DFT results

formula, symmetry, theory, result, experimental value
CsNbWO6, Imma, HSE, calculated minimum direct band gap 4.34 eV; calculated energy gap including spin-orbit interaction 3.96 eV; calculated lowest direct bandgap including spin-orbit interaction 4.25 eV, "CsNbWO6 (alloy, Fd-3m): band gap = 3.5 eV (diffuse reflectance)"
rhombohedral Ni2Fe3W(PO4)6, R3, r2SCAN+U, NN P–O separation 1.50 angstrom; NN Fe–O separation 1.91 angstrom; NN W–O separation 1.91 angstrom; NN Ni–O separation 2.08 angstrom, -
orthorhombic BaRh2Zn3, Cmcm, r²SCAN, E_form -0.4 eV/atom, -
C15 PrMg2, -, r²SCAN, V/N 28 Å^3/atom, volume = 27.33 Å³/atom (diffraction)
Rh6In2Sn3B2, P-62m, r²SCAN, real part ε1 of the complex permittivity for 633 nm light -0.96; ε2 at 633 nm 18, -
monoclinic Ag3NbCl2F6, C2/m, r²SCAN, effective electron mass at 2° to the ab-plane normal 11 m_0, -
orthorhombic CaBiGaB2O7, Cmm2, r²SCAN, NN B–O separation 1.41 angstrom; NN Ga–O separation 1.83 angstrom; NN Bi–O separation 2.34 angstrom; NN Ca–O separation 2.36 angstrom, -
Cu3Ag2, P4/nmm, r²SCAN, E_form 0.0 eV/atom, -
monoclinic NaTeO2Cl, P2_1/m, r²SCAN, E_form -1.4 eV/atom, -
trigonal KNiRuCl6, P312, r2SCAN+U+rVV10, electron mass m* in the basal (ab) plane 43 m_0, -
ScNiIn5, P4/mmm, r²SCAN, per-atom electron population of the occupied In(5p) states 2.1; centroid of the occupied In 5p PDOS (EF = 0) -3.74 eV, -
monoclinic SnTaS4, C2/m, r2SCAN+rVV10, mean Bader charge on tin atoms 1.53 e; mean Bader charge on tantalum atoms 2.14 e; mean Bader charge on sulfur atoms -0.92 e, -